First-principles data

MgTe (magnesium telluride) in R-3m by PBEsol on HSE06 bands + SOC (remark: doubtful) -> electron mobility (directional average, 300 K) 104.6 cm²/Vs, ab-plane electron mobility μe at T = 300 K 122.4 cm²/Vs, c-axis electron mobility at 300 K 69.11 cm²/Vs, average electron mobility in the strained plane at 300 K 122.4 cm²/Vs, out-of-plane electron mobility at 300 K under in-plane strain 69.11 cm²/Vs, μp at 300 K (isotropic average) 70.76 cm²/Vs
AuBaGa3 in I4mm by HISS (remark: without LO-TO splitting) -> maximum zone-center phonon frequency (no LO-TO splitting) 175 cm⁻¹
CaGe2PdRh in I-4m2 by HSE -> calculated energy band gap 0.00 eV
SC16 gallium arsenide in Pa-3, +2.25% biaxial strain in the (111) plane by GGA-PBEsol (remark: doubtful: differences from other cells or methods may come from unequal k-meshes, smearings or other settings; without LO-TO splitting) -> maximum zone-center phonon frequency (no LO-TO splitting) 241 cm⁻¹ [experiment: unstrained GaAs (F-43m): highest zone-centre phonon 269 cm⁻¹ (far-infrared ellipsometry)]
Ag2CdSe4Si in I-42m, -1% uniaxial strain along [001] by HSE -> calculated smallest direct gap 1.425 eV, energy relative to the unstrained structure 0.262 meV atom⁻¹, uniaxial stress (tension positive) -0.321 GPa
Al4As4InP in R3m, +1.5% uniaxial strain along [0001], other dimensions held by HSE -> calculated energy band gap 1.47 eV
AgIn4LaS8 in R3m by PET-OMat-S (machine-learned potential) (remark: without LO-TO splitting) -> maximum zone-center phonon frequency (no LO-TO splitting) 321 cm⁻¹
ErMoO6Ra2 in Fm-3m by GGA-PBEsol -> calculated energy band gap 0.00 eV
GePTa in P4/nmm by HSE -> average volume per atom 15.8 A^3/atom
AcBr2I in Cmcm by GGA-PBEsol -> direction-averaged hole mass mh (harmonic mean) 0.712 m_e, isotropic shear modulus μ (Hill approximation) 16.30 GPa, Hill-averaged Young's modulus 41.99 GPa, Hill-averaged Poisson ratio 0.288, isotropic aggregate VP 2.906 km/s
Mn2Sb2Sr in P-3m1, +2% biaxial strain in the (0001) plane, other dimensions held by SevenNet-l3i5 (machine-learned potential) (remark: not the ground state) -> lowest zone-centre optic mode frequency (negative when imaginary) 43.55 cm⁻¹
Al4CdN4Te in R3m by LDA -> average volume per atom 13.7 A^3/atom
AlFe2Pd2 in R-3m, on the lattice of Fe2Co2Al by LDA -> D(E) averaged from about 0.2 eV below to about 0.2 eV above EF 0.927 states/eV per atom, spin polarization P close to the Fermi level -52.33 %, highest spin magnetic moment among all atomic sites 2.148 μB
Na2InSbI3Br3 in P1 by r²SCAN -> calculated energy band gap 1.69 eV
MgCdSSe in Pmc21 by DD-RSH-CAM -> calculated energy band gap 3.51 eV
orthorhombic PtSi in Pnma by AM05 (remark: doubtful: it includes the strain energy of another functional's geometry) -> heat of formation -0.75 eV per atom [experiment: formation enthalpy -120 kJ/mol (298.15 K)]
As2Sc3Se in Immm by GGA-PBEsol -> B0 92 GPa
Hg3SSe2 in C2/c by HSE -> effective mass of electrons 0.39 m_e
Ca2P4SrZn2 in C2/m by GGA-PBEsol -> average volume per atom 20.6 A^3/atom
C3MoZr2 in P3m1 by WC -> D(E) averaged from about 0.2 eV below to about 0.2 eV above EF 0.628 states/eV per atom
Pt3SiY2 in R-3m, on the lattice of Y2Rh3Si by GGA-PBEsol -> ρλ product along [001] 8.610 10⁻¹⁶ Ω m²
Ag2In2Se5TeZn2 in P1 by HLE17 (remark: doubtful) -> direction-averaged hole mass mh (harmonic mean) 0.971 m_e
LaCd2HgSi in I4mm by GGA-PBEsol -> average volume per atom 22.6 A^3/atom
AlCo4Nb in F-43m by GGA-PBEsol -> D(E) averaged from about 0.2 eV below to about 0.2 eV above EF 1.230 states/eV per atom, spin polarization P close to the Fermi level -2.41 %, isotropic shear modulus μ (Hill approximation) 101.0 GPa, Hill-averaged Young's modulus 265.4 GPa, elastic stiffness constant C11 346.0 GPa, elastic stiffness constant C12 184.8 GPa